Simulation summary

ordered In₀.₄Ga₀.₂Al₀.₄Sb [R3m, No. 160] by PBE+D3 → min. optical phonon freq. at Γ (imag. as negative) 27.58 cm-1
ordered Sn₀.₅Ge₀.₅O [Cm, No. 8] by DFT (LDA) → calculated Eg (direct) 1.715 eV
Zr3TiSe8 [Amm2] by SevenNet-0 (machine-learned potential) → ΔHf -1.19 eV per atom
Hf₃Nb₃Al₂C₄ [P3m1, No. 156], at p = 6 GPa by DFT (r2SCAN) → cell volume per atom 13.9 Å³/atom
Y₃Si₂Br [P3̄m1, No. 164] by PET-OMAD-S (machine-learned potential) → min. optical phonon freq. at Γ (imag. as negative) 85.50 cm-1
wurtzite AlSb, -2.4% (0001) biaxial strain by PBEsol+SOC → calculated Eg 0.63 eV; vs measured: unstrained AlSb (F-43m): band gap = 1.6 eV (300 K)
PtNiGeSi [Pm, No. 6], -1% (100) biaxial strain by DFT-PBEsol (remark: doubtful) → E(ε) − E(0) 2.396 meV per atom
BaSrIrO₄ [I4mm, No. 107], +1.6% (001) biaxial strain by DFT-PBEsol → a-axis lattice constant 4.008 Å, unit-cell parameter c 12.78 Å, calculated density 7.785 g/cm³, average nearest-neighbor distance ⟨dNN⟩ 2.157 Å, d_min(O–first shell) 2.009 Å, maximum distance from O to its first-shell neighbors 2.060 Å
anti-NiAs-type NbN by DFT-PBEsol → a-axis lattice constant 2.958 Å, unit-cell parameter c 5.504 Å, calculated density 8.516 g/cm³, average nearest-neighbor distance ⟨dNN⟩ 2.193 Å; vs measured: a = 2.97, c = 5.55 Å (δ'); NbN (phase not stated): density = 8.4 g/cm³ (298 K)
NbSSe, 2D form by DFT-PBE → average nearest-neighbor distance ⟨dNN⟩ 2.526 Å, vertical distance between the top and bottom atoms 3.232 Å, a-axis lattice constant 3.413 Å, mean distance between the niobium site and the 6 closest atoms 2.550 Å
ZrSiO4 [Cmmm] by DFT-PBE → electron band mass 0.55 m_e
cubic HfO2 [Fm-3m] by DFT (r2SCAN) → energy relative to the Pca21 phase 60.58 meV per atom
MgHgBi [F4̄3m, No. 216] by DFT-PBE → cell volume per atom 29.7 Å³/atom
BiSbI₆ [R3, No. 146] by PBE+D3(BJ) → electron band mass 0.50 m_e
Sn3Ge [P-4m2] by DFT-PBE → calculated Eg 0.00 eV
PdFe [P-6m2] by LAK → net magnetization 1.66 μB per atom; vs measured: Fe0.5Pd0.5 (alloy, Fm-3m): saturation moment per atom = 1.586 μB
Sc3Al2N5 [I4/mmm] by DFT-PBEsol → cell volume per atom 10.2 Å³/atom
Ru2Cl3Br3 [Amm2] by vdW-DF-C09 → cell volume per atom 22.4 Å³/atom
Rb₂TeCl₃Br₃ [R3m, No. 160], uniaxial strain ε = +4.5% along [112̄0] by MACE-MPA-0 (machine-learned potential) → E(ε) − E(0) 1.885 meV per atom, uniaxial stress (+ tensile, − compressive) 0.370 GPa
MgCdZnO₃ [P3m1, No. 156], -3% (0001) biaxial strain by DFT-PBE → electron band mass 0.21 m_e
Pb₃Ti₂SnO₉ [Cm, No. 8], uniaxial strain ε = -3% along [001] by MACE-MPA-0 (machine-learned potential) → cell volume per atom 14.5 Å³/atom
BaZn₂PAs [P4mm, No. 99] by PET-MAD-S 1.6 (machine-learned potential) → cell volume per atom 26.0 Å³/atom
AlSbO₄ [P3₁21, No. 152], ε_biax = +3% in the (0001) plane, all other strains zero by HSE06@PBE → calculated Eg (direct) 4.471 eV
ordered Si₀.₅Sn₀.₅ [Pmma, No. 51], -1.2% (100) biaxial strain by PET-MAD-S 1.6 (machine-learned potential) (remark: without LO-TO splitting) → highest phonon wavenumber at q = 0 (without LO–TO splitting) 427 cm-1